Computed values

formula; space group; case; method; remark; result; expt.
CoPt3GeSi3; Pm; -1.5% uniaxial strain along [100]; PET-OMat-S (machine-learned potential); -; atomic volume 14.7 Å3/atom; -
L12 ZrIr3; #221; -0.5% biaxial strain in the (001) plane; MACE-MPA-0 (machine-learned potential); without LO-TO splitting; highest optical phonon frequency at Γ 197 cm⁻¹; -
W2Se3S; -; nanosheet, +1% biaxial strain in its plane; GGA-PBE; doubtful; EA 3.94 eV; -
tetragonal barium titanium oxide; #99; -; PBE+U; -; calculated E_g (direct) 2.761 eV; smallest direct gap 3.05 eV (tetragonal, single crystal, 298 K, from k^2 extrapolation, optical absorption edge)
silicon dioxide (SiO2); #227; -; DFT-LDA; -; atomic volume 17.0 Å3/atom; volume 15.04 Å³/atom (diffraction)
B3N2P; #8; +2.4% uniaxial strain along [010]; HSE06@PBE; -; calculated E_g (direct) 2.489 eV; -
AuFeOTe; #67; -; GGA-PBE; -; atomic volume 19.3 Å3/atom; -
In5AlN6; #156; +0.75% biaxial strain in the (0001) plane; PBEsol+D3; -; atomic volume 14.9 Å3/atom; -
Pb5SiC2; P3m1; -; GGA-PBEsol; -; "unit cell dimension a 3.328 angstrom; c 18.88 angstrom; density 9.980 g/cm^3; mean NN distance 2.490 angstrom; minimum first-shell distance around C 1.436 angstrom; maximum distance from C to its first-shell neighbors 1.436 angstrom"; -
GeBiSbS4; #119; -; GGA-PBEsol; -; "density 5.452 g/cm^3; mean NN distance 2.705 angstrom; unit cell dimension a 5.486 angstrom; c 10.76 angstrom; average distance from the S site to its first coordination shell 2.735 angstrom"; -
TeO2Se; P4/mmm; -; PET-OMat-S (machine-learned potential); -; "elastic stiffness c44 12.48 GPa; ν_VRH 0.226"; -
Pt5Co3Al8; #47; -; GGA-PBEsol; -; "density of states N(E) averaged over approximately E_F ± 0.4 eV 0.442 states/eV per atom; spin polarization near E_F -5.65 %; maximum atom-resolved spin moment 0.782 μ_B"; -
Ga3PAs2; #156; -; GGA-PBE; -; calculated energy band gap 0.52 eV; -
Zr3C2; #194; -; GGA-PBEsol; -; formation energy per atom -0.78 eV/atom; -
Sc2Ni2Sn; #127; +0.75% uniaxial strain along [001]; PET-OMAD-S (machine-learned potential); -; atomic volume 16.5 Å3/atom; unstrained Sc2Ni2Sn (P4/mbm): volume 17.00 Å³/atom (diffraction)
bct elemental tin; #139; +2.4% biaxial strain in the (110) plane; r²SCAN; -; "unit cell dimension a 3.517 angstrom; c 4.483 angstrom; density 7.120 g/cm^3; mean NN distance 3.296 angstrom; minimum first-shell distance around Sn 3.296 angstrom; maximum distance from Sn to its first-shell neighbors 3.517 angstrom"; "unstrained Sn (A5, I41/amd): density 7.3 g/cm³ (298 K); unstrained Sn (I4/mmm): a = 3.182, c = 5.831 Å (diffraction)"
Ti8CN7; Cmmm; -; r²SCAN; -; density of states N(E) averaged over approximately E_F ± 0.4 eV 0.384 states/eV per atom; -
CaCeFe2O6; #155; -; GGA-PBE; -; maximum atom-resolved spin moment 2.539 μ_B; -
β-CrPO4; Cmcm; -; GGA-PBEsol; not the ground state; "hole effective mass (harmonic mean over directions) 2.189 m_0; maximum atom-resolved spin moment 2.795 μ_B"; ordered moment 2.5 μB (β, CrVO4 type, for Cr, neutron diffraction)
In2GaAl5N8; #156; +1.6% biaxial strain in the (0001) plane; PBE+D3; -; calculated E_g (direct) 1.086 eV; -
Sr2BiAsO6; #87; -4.5% biaxial strain in the (001) plane, other dimensions held; GGA-PBE; -; "mean NN distance 2.023 angstrom; minimum first-shell distance around O 1.823 angstrom; maximum distance from O to its first-shell neighbors 1.901 angstrom"; -
CoNi3Ge4; Pm; -2% uniaxial strain along [001]; GGA-PBEsol; -; "unit cell dimension a 5.309 angstrom; b-axis lattice constant 3.429 angstrom; c 5.685 angstrom; density 8.432 g/cm^3; mean NN distance 2.315 angstrom; minimum first-shell distance around Ni 2.305 angstrom"; -
Al4P2AsSb; #8; -1.5% uniaxial strain along [010]; GFN1-xTB (tight binding); -; "strain-induced change in total energy 1.437 meV/atom; uniaxial stress (+ tensile, − compressive) -1.399 GPa"; -
WMoS3Se; P3m1; at 2 GPa; PBE0@PBE; -; calculated E_g (direct) 3.011 eV; -